First-principles data

monoclinic GeSb2Se2Te2 [Cm, No. 8]
functional: DFT-HSE06
calculated largest gap near EF: 0.338 eV
calculated energy gap between occupied and unoccupied states: 0.338 eV

orthorhombic Ta2O5 [Pmmn, No. 59]
functional: DD-RSH-CAM
calculated largest gap near EF: 4.997 eV
calculated energy gap between occupied and unoccupied states: 4.997 eV
measured: Ta2O5 (Amm2): band gap 4.0 eV (powder, diffuse reflectance)